Simulation summary

FeCoAl (space group No. 156)
functional: r2SCAN
maximum on-site magnetic moment: 2.81 μB
magnetization: 1.10 T
abs(P(EF)): 38 %
lowest energy among non-FM spin configurations, referenced to FM: 11 meV per magnetic atom

BiTiSe2 (space group No. 166)
functional: r2SCAN+rVV10
remark: the magnetic order is undecided
maximum on-site magnetic moment: 0.17 μB
magnetization: 0.00 T
abs(P(EF)): 0.00 %
lowest energy among non-FM spin configurations, referenced to FM: -1 meV per magnetic atom

Mg2CrNb2O8 (space group No. 14)
functional: r2SCAN+U
remark: the magnetic order is undecided
maximum on-site magnetic moment: 2.98 μB
magnetization: 0.32 T
lowest energy among non-FM spin configurations, referenced to FM: 0.0 meV per magnetic atom

K2FeO4 (space group No. 62)
functional: r2SCAN+U
remark: the magnetic order is undecided
maximum on-site magnetic moment: 1.42 μB
magnetization: 0.00 T
lowest energy among non-FM spin configurations, referenced to FM: -1 meV per magnetic atom

CuFeO2 (space group No. 119)
functional: r2SCAN+U
maximum on-site magnetic moment: 3.70 μB
magnetization: 0.00 T
lowest energy among non-FM spin configurations, referenced to FM: -230 meV per magnetic atom
measured: CuFeO2 (delafosite, R-3m): ordered moment 4.4 μB (for Fe); CuFeO2 (delafossite, rhombohedral, R-3m): saturation moment per atom 1.25 μB (powder, in a saturating field, 8 K, pulsed-field magnetization)

CrB4O6N (space group No. 176)
functional: r2SCAN+U
maximum on-site magnetic moment: 2.42 μB
magnetization: 0.00 T
lowest energy among non-FM spin configurations, referenced to FM: -57 meV per magnetic atom

V6O13 (space group No. 69)
functional: r2SCAN
remark: the magnetic order is undecided
maximum on-site magnetic moment: 0.77 μB
magnetization: 0.00 T
abs(P(EF)): 0.00 %
lowest energy among non-FM spin configurations, referenced to FM: -1 meV per magnetic atom

ordered Cs0.5Na0.5VSi2O6 (space group No. 12)
functional: r2SCAN+U
maximum on-site magnetic moment: 1.45 μB
magnetization: 0.00 T
lowest energy among non-FM spin configurations, referenced to FM: -8 meV per magnetic atom

NiSeO4 (space group No. 63)
functional: r2SCAN+U
maximum on-site magnetic moment: 1.72 μB
magnetization: 0.00 T
lowest energy among non-FM spin configurations, referenced to FM: -12.3 meV per magnetic atom

Mg2NiO3 (space group No. 164)
functional: r2SCAN+U
remark: the magnetic order is undecided
maximum on-site magnetic moment: 1.69 μB
magnetization: 0.42 T
lowest energy among non-FM spin configurations, referenced to FM: 0.0 meV per magnetic atom

CuVO3 (space group No. 161)
functional: r2SCAN+U
maximum on-site magnetic moment: 0.63 μB
magnetization: 0.00 T
abs(P(EF)): 100 %

Ti3BeB5 (space group No. 63)
functional: r2SCAN
remark: the magnetic order is undecided
maximum on-site magnetic moment: 0.28 μB
magnetization: 0.08 T
abs(P(EF)): 35 %
lowest energy among non-FM spin configurations, referenced to FM: 3 meV per magnetic atom

Mn2HF3 (space group No. 12)
functional: r2SCAN+U
maximum on-site magnetic moment: 4.19 μB
magnetization: 0.00 T
lowest energy among non-FM spin configurations, referenced to FM: -26 meV per magnetic atom

CoGe (space group No. 62)
functional: r2SCAN
maximum on-site magnetic moment: 1.02 μB
magnetization: 0.00 T
lowest energy among non-FM spin configurations, referenced to FM: -55 meV per magnetic atom

MnFe3Ge6 (space group No. 116)
functional: r2SCAN
maximum on-site magnetic moment: 2.62 μB
magnetization: 0.06 T
abs(P(EF)): 47 %

Co3PtH2 (space group No. 166)
functional: r2SCAN
maximum on-site magnetic moment: 1.74 μB
magnetization: 1.12 T
abs(P(EF)): 53 %
lowest energy among non-FM spin configurations, referenced to FM: 40 meV per magnetic atom

GdB3O6 (space group No. 14)
functional: r2SCAN
maximum on-site magnetic moment: 6.86 μB
magnetization: 0.00 T
lowest energy among non-FM spin configurations, referenced to FM: -1.3 meV per magnetic atom

Ta9Ru7 (space group No. 221)
functional: r2SCAN
maximum on-site magnetic moment: 0.40 μB
magnetization: 0.10 T
abs(P(EF)): 52 %
lowest energy among non-FM spin configurations, referenced to FM: 6 meV per magnetic atom

Li2Mn5O10 (space group P-1)
functional: r2SCAN+U
maximum on-site magnetic moment: 4.05 μB
magnetization: 0.00 T
lowest energy among non-FM spin configurations, referenced to FM: -1 meV per magnetic atom

Na1.5Li1.5FeF6 fluoride garnet
functional: r2SCAN
remark: the magnetic order is undecided
maximum on-site magnetic moment: 4.04 μB
magnetization: 0.00 T
lowest energy among non-FM spin configurations, referenced to FM: -1 meV per magnetic atom

VN (space group No. 160)
functional: r2SCAN
remark: the magnetic order is undecided
maximum on-site magnetic moment: 1.11 μB
magnetization: 0.00 T
abs(P(EF)): 0.00 %

NiAu3O6 (space group No. 15)
functional: r2SCAN+U
remark: the magnetic order is undecided
maximum on-site magnetic moment: 1.01 μB
magnetization: 0.07 T
lowest energy among non-FM spin configurations, referenced to FM: 2 meV per magnetic atom

Nb6NiSn (space group No. 200)
functional: r2SCAN
maximum on-site magnetic moment: 0.58 μB
magnetization: 0.18 T
abs(P(EF)): 6 %

tolbachite (CuCl2)
functional: r2SCAN
maximum on-site magnetic moment: 0.57 μB
magnetization: 0.00 T
lowest energy among non-FM spin configurations, referenced to FM: -11 meV per magnetic atom
measured: ordered moment 0.5 μB (monoclinic layered, for Cu, 2 K, neutron powder diffraction)